Computed values

Within HSE, weberite-type Ag2AlF7Zn is found to have a theoretical maximum gap around the Fermi energy of 3.833 eV and a theoretical occupied-unoccupied gap of 3.833 eV.

Within GGA-PBEsol, a neutral C-on-B antisite in MgB2C2 in Pnnm (60-atom cell) (remark: doubtful: the moment doesn't fit the electron count, so bands are partly filled on this k-mesh) is found to have a theoretical maximum gap around the Fermi energy of 0.690 eV and a theoretical occupied-unoccupied gap of 0.000 eV.

A neutral Hf interstitial in HfWO5 in C2/m (28-atom cell) was studied in r²SCAN, where its theoretical maximum gap around the Fermi energy equals 2.387 eV and its theoretical occupied-unoccupied gap equals 0.049 eV.

Substitutional Cu on the Ca site in calcium metastannate in R-3 (1 out of 8) was studied in HSEsol (remark: doubtful), where its theoretical maximum gap around the Fermi energy equals 2.762 eV. Measurements on undoped CaSnO3 (R-3) find a band gap of 4.4 eV (powder, optical absorption).